orthorhombic CsF6FeLi2 [Immm] was studied in r2SCAN+U, where its magnetic moment per atom equals 0.00 Bohr magnetons per atom. KGe3As3 [Pnma] was studied in r2SCAN+rVV10, where its magnetic moment per atom equals 0.00 Bohr magnetons per atom. Within r2SCAN+rVV10, rhombohedral Ga2KPt [R-3m] is found to have a magnetic moment per atom of 0.00 Bohr magnetons per atom. tetragonal Ba2O6VW [P4/mmm] was studied in r2SCAN+U, where its magnetic moment per atom equals 0.00 Bohr magnetons per atom. Within r2SCAN, Cu(OH)Cl [P21/c] is found to have a magnetic moment per atom of 0.00 Bohr magnetons per atom. Within PBE, hexagonal MnPRh [P-62m] is found to have a magnetic moment per atom of 1.04 Bohr magnetons per atom. Measurements on MnPRh (P-62m) find a saturation moment per atom of 1.067 μB (single crystal, 2 K, SQUID magnetometry). tetragonal LiO2V [I41/amd] was studied in r2SCAN+U, where its magnetic moment per atom equals 0.00 Bohr magnetons per atom. Within PBE, cubic Al13U4 [Im-3m] is found to have a magnetic moment per atom of 0.00 Bohr magnetons per atom. Within PBE, elpasolite Cs2F6GdNa is found to have a magnetic moment per atom of 0.70 Bohr magnetons per atom. Within r2SCAN+rVV10, hexagonal Pa3Sb5V [P63/mcm] is found to have a magnetic moment per atom of 0.70 Bohr magnetons per atom. orthorhombic BeTaV [Imma] was studied in r2SCAN, where its magnetic moment per atom equals 0.00 Bohr magnetons per atom. tetragonal BrCl2FeRb [I4/mcm] was studied in r2SCAN, where its magnetic moment per atom equals 0.00 Bohr magnetons per atom. tetragonal Co2Cs3Fe2O8 [P-4] was studied in r2SCAN+rVV10, where its magnetic moment per atom equals 0.07 Bohr magnetons per atom. Ga2ZrI6 [R-3] was studied in r2SCAN+rVV10, where its magnetic moment per atom equals 0.00 Bohr magnetons per atom. orthorhombic Hf2LuO8Ta [Fmm2] was studied in r2SCAN, where its magnetic moment per atom equals 0.00 Bohr magnetons per atom. Within r2SCAN, Mn5Si3-type Si3Ta5 is found to have a magnetic moment per atom of 0.04 Bohr magnetons per atom. triclinic F6FeHf [P-1] was studied in r2SCAN+U (remark: the magnetic order is undecided), where its magnetic moment per atom equals 0.50 Bohr magnetons per atom. tetragonal CuLi [P4/nmm] was studied in r2SCAN, where its magnetic moment per atom equals 0.00 Bohr magnetons per atom. Within r2SCAN+rVV10, orthorhombic Cl2Pd [Immm] is found to have a magnetic moment per atom of 0.00 Bohr magnetons per atom. tetragonal Be2Nb3 [P4/mbm] was studied in r2SCAN, where its magnetic moment per atom equals 0.00 Bohr magnetons per atom. beta-Hg2MoO4 was studied in r2SCAN+rVV10, where its magnetic moment per atom equals 0.00 Bohr magnetons per atom. Zr3VSb5 [P63/mcm] was studied in PBE, where its magnetic moment per atom equals 0.00 Bohr magnetons per atom. Within r2SCAN+rVV10, monoclinic Ag2ClITe4 [C2] is found to have a magnetic moment per atom of 0.00 Bohr magnetons per atom. rhombohedral B2HfMnO6 [R-3] was studied in r2SCAN+U, where its magnetic moment per atom equals 0.00 Bohr magnetons per atom.